First-principles data

PBE gives LiMnNbO4 (P4322) a formation energy of -2.24 eV per atom.

PET-OMat-S+D3(BJ) (machine-learned potential) gives a freestanding sheet of Ga4InAlSe6 a formation energy of -0.50 eV per atom.

r2SCAN predicts that In2B3AlAs6 (Cm, monoclinic) (remark: doubtful: it includes the strain energy of another functional's geometry) has a formation energy of -0.02 eV per atom.

RPBE gives AlInCu2O4 (C2/m, monoclinic) (remark: doubtful: it includes the strain energy of another functional's geometry) a formation energy of -1.41 eV per atom.

PBE predicts that LiSbSe2 (P21/m, monoclinic) has a formation energy of -0.62 eV per atom.

SevenNet-l3i5 (machine-learned potential) gives SrBa3F4Cl4 (I4mm, tetragonal) a formation energy of -3.30 eV per atom.

PBE gives ZnSb2O4 (P42/mbc) a formation energy of -1.31 eV per atom.

PET-MAD-S 1.6 (machine-learned potential) predicts that a freestanding sheet of α-silver(II) fluoride (Pbca, orthorhombic) (1 monolayer) (remark: doubtful: it includes the strain energy of another functional's geometry) has a formation energy of -1.19 eV per atom.

PBEsol gives Zn4CdMgO6 (R3, rhombohedral) a formation energy of -1.58 eV per atom.

PBE gives MoOS (Cmmm, orthorhombic) a formation energy of -1.07 eV per atom.

LDA predicts that TiV4Si3 (I4/mcm) (remark: doubtful: it includes the strain energy of another functional's geometry) has a formation energy of -0.57 eV per atom.

vdW-DF-C09 predicts that a sheet of WMoS2Te2 (Cm) (1 layer) has a formation energy of -0.43 eV per atom.

SevenNet-l3i5 (machine-learned potential) predicts that SnGe3S2Te2 (Pm) has a formation energy of -0.19 eV per atom.

rVV10 predicts that tungsten disulfide (P63/mmc, hexagonal) (remark: doubtful: it includes the strain energy of another functional's geometry) has a formation energy of -0.88 eV per atom. As measured, WS2 (P63/mmc) has a formation enthalpy of -0.8962 eV/atom (thermochemical tables).

SevenNet-l3i5 (machine-learned potential) gives PbO-type iron(II) telluride (remark: doubtful: it includes the strain energy of another functional's geometry) a formation energy of -0.10 eV per atom.

PBE gives Ru2ZrHfSb2 (R3m, rhombohedral) (remark: doubtful: it includes the strain energy of another functional's geometry) a formation energy of -0.47 eV per atom.

PBEsol predicts that PdPb2 (I4/mcm) has a formation energy of -0.22 eV per atom.

LDA predicts that a sheet of BN (Fmm2) (1 layer) (remark: doubtful: it includes the strain energy of another functional's geometry) has a formation energy of -1.48 eV per atom.

PBEsol predicts that Al2Ga2InN5 (Cm, monoclinic) has a formation energy of -0.81 eV per atom.

PBEsol predicts that Ca2SrAsBr3 (P4/mmm, tetragonal) has a formation energy of -1.90 eV per atom.

PBE gives Sc2SeTe2 (P-6m2, hexagonal) a formation energy of -1.20 eV per atom.

revPBE gives YAlO3 (R-3c) a formation energy of -3.08 eV per atom. Experimentally, YAlO3 (perovskite, Pnma) has a formation enthalpy of -1813.4 kJ/mol (298 K).

rSCAN predicts that HgZnCd4Te6 (Pm, monoclinic) (remark: doubtful: it includes the strain energy of another functional's geometry) has a formation energy of -0.49 eV per atom.

PBE predicts that GaAl3N4 (P3m1, trigonal) (remark: doubtful: it includes the strain energy of another functional's geometry) has a formation energy of -1.14 eV per atom.

PBEsol predicts that PtTe (R-3m, rhombohedral) has a formation energy of -0.35 eV per atom.

WC predicts that BaCa2As2 (Cmc21) (remark: doubtful: it includes the strain energy of another functional's geometry) has a formation energy of -1.27 eV per atom.

r2SCAN predicts that Y3GaO6 (R3) (remark: doubtful: it includes the strain energy of another functional's geometry) has a formation energy of -3.38 eV per atom.

PBE predicts that In6AlGaN8 (Cm) (remark: doubtful: it includes the strain energy of another functional's geometry) has a formation energy of 0.03 eV per atom.

PET-OMAD-S (machine-learned potential) predicts that TiW2ZrC4 (C2/m, monoclinic) has a formation energy of -0.50 eV per atom.

r2SCAN+rVV10 predicts that a freestanding sheet of WNbS4 (Cm, monoclinic) (1 monolayer) (remark: doubtful: it includes the strain energy of another functional's geometry) has a formation energy of -1.05 eV per atom.

revPBE+D3(BJ) gives AgTe3 (Im-3m, cubic) a formation energy of 0.00 eV per atom.

PBEsol predicts that GaAl7 (Fm-3m, cubic) has a formation energy of 0.00 eV per atom.